Task: estimate the r2SCAN result for the (110) face of zincblende cadmium selenide (F-43m, No. 216) (4.4 Å film).
Answer: nearest-neighbor distance averaged over all atoms 2.575 angstrom, slab thickness between the outermost nuclei 2.586 angstrom and shortest interatomic distance 2.575 angstrom

Q: What does HSE06 give for the (11-20) face of InGa2SbAs2 (P3m1, No. 156) (8.6 Å film)?
A: The calculated E_g is 1.52 eV.

Q: What does PBE give for V(Ge) (q = 0) in ilmenite-type zinc metagermanate (R-3, No. 148) (40-atom cell, from the pure elements) (remark: doubtful: it includes the strain energy of another functional's geometry)?
A: The ΔE_f is 9.75 eV.

Q: What does SCAN give for a thin (110)-oriented layer of indium arsenide (about 13 Å thick)?
A: The ionization potential (IP) is 5.05 eV.

Task: estimate the PET-OMat-S (machine-learned potential) result for CaAg (Cmcm).
Answer: formation energy from the elements -0.34 eV/atom
When it is measured, the formation enthalpy is -56 kJ/mol (by solution calorimetry).

Q: What does r2SCAN+rVV10 give for Te(Sn) (q = 0) in PbSnSTe (R3m, No. 160) (28-atom cell, from the pure elements) (remark: doubtful: it includes the strain energy of another functional's geometry)?
A: The ΔE_f is 1.57 eV.

Q: What does HSE06+D3(BJ) give for a 2D sheet of Bi2Sb2Se3STe2 (Pm, No. 6) (2 layers)?
A: The calculated min. direct gap is 1.065 eV.

Task: estimate the SCAN result for yttrium niobate (P2/c, No. 13) (remark: doubtful: it includes the strain energy of another functional's geometry).
Answer: formation energy from the elements -3.44 eV/atom

Task: estimate the LDA result for Ti4Mn2BeOs (P4/mmm, No. 123).
Answer: calculated E_g 0.00 eV

Task: estimate the PBEsol result for Cl(Te) in Hg4Te3S (P-43m, No. 215) (1 in 12).
Answer: calculated E_LUMO − E_HOMO 0.000 eV

Q: What does PBE give for the (100) face of silver sulfide (Cmcm, No. 63) (9.3 Å film)?
A: The ionization potential (IP) is 5.65 eV.

Task: estimate the MACE-MPA-0 (machine-learned potential) result for the (110) face of HfW (Pm-3m, No. 221) (7.0 Å film).
Answer: surface energy 2.27 J m⁻²

Task: estimate the PBEsol result for the (001) surface of rutile MoO2 (P42/mnm) (4.0 Å film).
Answer: surface energy 1.69 J m⁻²

Q: What does revPBE give for the (11-20) face of AlVC2 (P6_3mc, No. 186) (8.2 Å film)?
A: The calculated E_g is 0.45 eV.

Task: estimate the r2SCAN result for ThAu2 (P6/mmm).
Answer: lattice parameter a 4.764 angstrom and unit-cell parameter c 3.481 angstrom
Experimentally, it has a = 4.747, c = 3.421 Å (diffraction).

Q: What does PBE+D3(BJ) give for the (100) face of Mg2Ge3O8 (C2/m, No. 12) (14.6 Å film)?
A: The electron affinity (EA) is 2.31 eV.

Task: estimate the PET-MAD-S 1.6 (machine-learned potential) result for B2 thorium monoarsenide.
Answer: bulk modulus B 84 GPa
When ThAs (phase not stated) is measured, the bulk modulus is 118 GPa.

Q: What does PBE give for the (11-20) surface of Sc2SeTe2 (P-6m2) (4.4 Å film)?
A: The electron affinity (EA) is 4.59 eV.

Q: What does PBEsol give for the (110) surface of zinc-blende InP (F-43m) (12.5 Å film)?
A: The ionization potential (IP) is 5.19 eV.
As measured, the (110) surface of InP (F-43m) has an ionisation energy of 5.85 eV ((110) face, photoemission).

Q: What does PBEsol give for HfTaNb4N6 (Amm2, No. 38)?
A: The lattice parameter a is 5.500 angstrom, the b-axis lattice constant is 2.982 angstrom and the unit-cell parameter c is 15.49 angstrom.

Q: What does PBE give for Bi(Te) (q = 0) in CuBiOTe (P4/nmm, No. 129) (32-atom cell, from the pure elements)?
A: The ΔE_f is 1.05 eV.

Q: What does PBE give for the (001) face of alpha-Sr2CrO4 (6.3 Å film) (remark: doubtful: it includes the strain energy of another functional's geometry)?
A: The surface energy is 0.63 J m⁻².

Task: estimate the PBEsol result for a neutral Si-on-Ge antisite in GeSi2N4 (P21/m) (28-atom cell).
Answer: mean outward displacement of first-shell atoms from the defect site -0.075 angstrom and greatest distance moved by any host atom 0.080 angstrom

Q: What does PBEsol give for Sn(Hf) (q = 0) (8-fold site) in Hf2SnSiO8 (I-4m2, No. 119) (24-atom cell, from the pure elements) (remark: doubtful: it includes the strain energy of another functional's geometry)?
A: The ΔE_f is 6.55 eV.

Task: estimate the PET-OMat-S (machine-learned potential) result for the (100) surface of TaNbAsP (Imm2) (8.4 Å film).
Answer: surface energy 2.35 J m⁻²

Q: What does PBEsol give for LaIr2Si2 (P4/nmm, No. 129)?
A: The electronic density of states near the Fermi level (within about 0.2 eV) is 0.597 states/eV per atom.

Q: What does PBE give for a neutral O interstitial in CuAl6 (C2/m) (28-atom cell)?
A: The greatest distance moved by any host atom is 0.167 angstrom.

Q: What does PBEsol give for a thin (110)-oriented layer of PbSnTe2 (about 10 Å thick ({100} on the underlying cubic axes), with Cd for the outermost Sn)?
A: The electronic density of states near the Fermi level (within about 0.2 eV) is 0.153 states/eV per atom.

Task: estimate the PBEsol result for the (0001) face of Al2Cu (P-3m1, No. 164) (18.7 Å film).
Answer: electronic density of states near the Fermi level (within about 0.2 eV) 0.394 states/eV per atom

Q: What does PBE+D3 give for the (010) face of InGa2Al2As5 (Cm, No. 8) (8.2 Å film) (remark: doubtful: it includes the strain energy of another functional's geometry)?
A: The surface energy is 0.75 J m⁻².

Q: What does LDA give for the (010) face of bismuth selenoiodide (Pnma, No. 62) (4.2 Å film)?
A: The calculated E_g is 1.74 eV.
In experiments on bulk BiSeI (Pnma), the band gap is 1.29 eV (powder, diffuse reflectance).

Q: What does PBE0@PBE give for a 2D sheet of SnGe3I8 (R-3m, No. 166) (1 layer)?
A: The calculated min. direct gap is 3.822 eV.